Compound, Space group, System, experimental value, Method, Remark, Cell volume per atom [Å3/atom]
Cd₂Zn₂Se₂TeS, #157, -, -, PET-MAD-S 1.6+D3(BJ) (machine-learned potential), -, 25.8
CdAlInTe₄, #82, -, -, GGA-PBEsol, -, 32.9
montroydite (HgO), Pnma, -, volume 16.07 Å³/atom (diffraction), r2SCAN+D3(BJ), -, 16.2
SnSiO4, C2, +0.75% uniaxial strain along [010], -, GGA-PBEsol, -, 18.2
hexagonal close-packed elemental silver, -, initial structure: hcp, volume 17.81 Å³/atom (diffraction), SCC-DFTB (tight binding), -, 19.3
Sc2O3, R-3c, at 4 GPa, "Sc2O3 (Ia-3) at ambient pressure: volume 11.89 Å³/atom (296 K, diffraction)", GGA-PBEsol, -, 11.3
Ga2NSb, P3m1, -, -, GGA-PBEsol, -, 18.6
cubic SZO, -, under 7.5 GPa, SrZrO3 (Pnma) at ambient pressure: volume 13.79 Å³/atom (diffraction), PET-OMat-S+D3(BJ) (machine-learned potential), -, 13.7
TaW2MoS8, Pmm2, -1% uniaxial strain along [100], -, r2SCAN+rVV10, -, 18.3
Li4TaBiV2O12, R3, +2.4% biaxial strain in the (0001) plane, -, MACE-MPA-0 (machine-learned potential), -, 11.0
Zn5Se2Te3, R3m, -1% biaxial strain in the (10-10) plane, -, SevenNet-0+D3(BJ) (machine-learned potential), -, 25.7
LaB₆ (lanthanum hexaboride), #221, -, volume 10.26 Å³/atom (diffraction), rSCAN, -, 10.2
MgZn₃O₄, #156, -, -, LDA, -, 11.5
GeSi₂O₆, #21, under 3 GPa, -, GGA-PBEsol, -, 14.5
cubic gallium(III) nitride, -, -, GaN (P63mc): volume 11.52 Å³/atom (diffraction), CHGNet 0.3.0 (machine-learned potential), -, 11.7
Cu₃TeS₃Cl, #160, -, "volume 20.34 Å³/atom (293 K, diffraction)", r²SCAN, -, 20.0
PbSc₂ZrO₆, #155, under 12 GPa, -, PET-OMAD-S (machine-learned potential), -, 11.7
rutile SnO2, P42/mnm, -, volume 11.92 Å³/atom (diffraction), r2SCAN+D3(BJ), -, 12.0
cubic perovskite strontium hafnate, -, under 12 GPa, -, GGA-PBE, -, 13.4
Zr₂S₃Te, #31, -3% biaxial strain parallel to (010), -, rev-vdW-DF2, -, 23.6
BaSrZr₂O₆, #38, +0.75% uniaxial strain parallel to [010], -, rigid-ion Morse (force field), doubtful, 14.6
Sn₃SiC₂, #156, -, -, rVV10, -, 19.7
PbPtF₆, #166, -, -, SevenNet-0 (machine-learned potential), -, 14.3
SrHfCO, #160, -0.8% biaxial strain parallel to (0001), -, PET-OMat-S (machine-learned potential), -, 15.0